Computed values

[PBEsol] AsNbO4 [Pna21], +1.6% uniaxial strain along [001]: a-axis lattice constant = 5.435 Å, length of lattice vector b = 4.881 Å, c lattice constant = 12.01 Å, volumetric mass density = 4.835 g cm⁻³, ⟨dNN⟩ = 1.858 Å, shortest Nb–neighbor distance in the first coordination shell = 1.847 Å
[PBE] HfZrSi2O8 [I-4m2], -0.5% biaxial strain in the (110) plane: a-axis lattice constant = 6.652 Å, c lattice constant = 5.988 Å, volumetric mass density = 5.690 g cm⁻³, ⟨dNN⟩ = 1.721 Å, shortest Hf–neighbor distance in the first coordination shell = 2.135 Å, longest Hf bond length in the first coordination shell = 2.261 Å
[PBEsol] TaWCN [R3m], +1.5% uniaxial strain along [0001]: a-axis lattice constant = 3.104 Å, c lattice constant = 15.44 Å, volumetric mass density = 15.11 g cm⁻³, ⟨dNN⟩ = 2.135 Å, shortest C–neighbor distance in the first coordination shell = 2.077 Å, longest C bond length in the first coordination shell = 2.173 Å
[r2SCAN] Ge3SnS2Te2 [P4/mmm], at 1.5 GPa: a-axis lattice constant = 4.114 Å, c lattice constant = 11.51 Å, volumetric mass density = 5.590 g cm⁻³, ⟨dNN⟩ = 2.836 Å, shortest Te–neighbor distance in the first coordination shell = 2.829 Å, longest Te bond length in the first coordination shell = 2.927 Å
[PBE] ψ-Au3In2: a-axis lattice constant = 4.695 Å, c lattice constant = 5.762 Å, volumetric mass density = 12.39 g cm⁻³, ⟨dNN⟩ = 2.834 Å, shortest In–neighbor distance in the first coordination shell = 2.811 Å, longest In bond length in the first coordination shell = 3.407 Å [measured: a = 4.537, c = 5.659 Å (X-ray diffraction)]
[r2SCAN] LaYAl2O6 [I-42m], at 1.5 GPa: a-axis lattice constant = 5.262 Å, c lattice constant = 7.539 Å, volumetric mass density = 6.011 g cm⁻³, ⟨dNN⟩ = 1.995 Å, average distance from the Y site to its 4 nearest neighbors = 2.345 Å
[r2SCAN] Cu2ZnGeTe4 [I-4], -1.6% biaxial strain in the (001) plane: a-axis lattice constant = 5.925 Å, c lattice constant = 12.20 Å, volumetric mass density = 6.011 g cm⁻³, ⟨dNN⟩ = 2.568 Å, shortest Zn–neighbor distance in the first coordination shell = 2.626 Å, longest Zn bond length in the first coordination shell = 2.626 Å [measured: unstrained Cu2ZnGeTe4 (stannite, I-42m): density 6.067 g/cm³ (300 K, X-ray)]
[PBEsol] PtCu4 [Immm], +2.4% biaxial strain in the (001) plane: a-axis lattice constant = 2.728 Å, length of lattice vector b = 3.605 Å, c lattice constant = 12.71 Å, volumetric mass density = 11.94 g cm⁻³, ⟨dNN⟩ = 2.478 Å, shortest Pt–neighbor distance in the first coordination shell = 2.573 Å